First-principles data

A 2D slab of In<sub>2</sub>SeS in P-3m1, trigonal (1L) was studied in HSE06@PBE, where its computed direct gap E<sub>g</sub>,dir equals 2.502 eV.
Within vdW-DF-C09, W<sub>2</sub>S<sub>3</sub>Te in Pmc2<sub>1</sub>, orthorhombic is found to have a direction-averaged hole mass m<sub>h</sub> (harmonic mean) of 0.861 m0.
Within PBEsol, a W<sub>3</sub>Ge<sub>2</sub>Si<sub>4</sub>(100) slab in Fmm2, orthorhombic (4.6 Å thin film) is found to have a density of states N(E) averaged over approximately E<sub>F</sub> ± 0.2 eV of 0.643 states/eV per atom.
As measured, bulk ZrO2 (phase not stated) has a band gap of 5.8 eV. Within revPBE, a ZrO<sub>2</sub>(100) slab in C2/m, monoclinic (12.6 Å thin film) is found to have a computed E<sub>gap</sub> of 4.36 eV.
Within PBE, tetragonal Na3PS4 in P-421c is found to have a formation energy of -0.89 eV atom⁻¹.
Within LDA, an InGaAsSb(11-20) slab in R3m, rhombohedral (4.3 Å thin film) is found to have an electron affinity χ of 3.92 eV.
Within r²SCAN+D4, InGa<sub>3</sub>N<sub>4</sub> in Pm-3m, cubic (remark: doubtful: it includes the strain energy of another functional's geometry) is found to have a mixing energy relative to GaN and InN in the Fm-3m structure of 118.7 meV per atom.
A 2D slab of alpha-TiCl<sub>3</sub> (2-layer) was studied in HSE06, where its computed E<sub>gap</sub> equals 2.54 eV.
Measurements on C (graphene monolayer, P63/mmc) find a work function of 4.4 eV (monolayer, UPS). Within LDA, a 2D slab of graphite (C) in P6<sub>3</sub>/mmc, hexagonal (4-layer) (remark: doubtful) is found to have an electron work function of 4.60 eV.
Within PET-OMAD-S (machine-learned potential), La3In4Ga in I4/mcm is found to have a highest Γ-point phonon frequency of the simulation cell of 156.8 cm⁻¹.
A substitutional W impurity at the Cr site in orthorhombic CrB (on 1 of 12 sublattice sites) was studied in r2SCAN, where its energy of substitution equals 0.31 eV.
Within PET-OMat-S (machine-learned potential), a neutral Li interstitial in Zn2GeO4 in I-42d (28-atom cell, from the pure elements) is found to have a formation enthalpy of 0.02 eV.
Within PBEsol, an YSc<sub>2</sub>InN<sub>4</sub>(100) slab in I4/mmm, tetragonal (4.6 Å thin film) is found to have an electron affinity χ of 2.34 eV.
Within PBEsol, a SrCd<sub>2</sub>Sb<sub>2</sub>(11-20) slab in P-3m1, trigonal (7.2 Å thin film) is found to have a computed direct gap E<sub>g</sub>,dir of 0.454 eV.
Within PET-MAD-S 1.6+D3(BJ) (machine-learned potential), an YAlO<sub>3</sub>(11-20) slab in R-3c, rhombohedral (5.3 Å thin film) is found to have a γ<sub>surf</sub> of 1.68 J/m^2.
Measurements on ZrSiTe (P4/nmm) find a volume of 21.66 Å³/atom (295 K, diffraction). ZrSiTe in P4/nmm, tetragonal was studied in r²SCAN+D3(BJ), where its atomic volume equals 22.3 A^3/atom.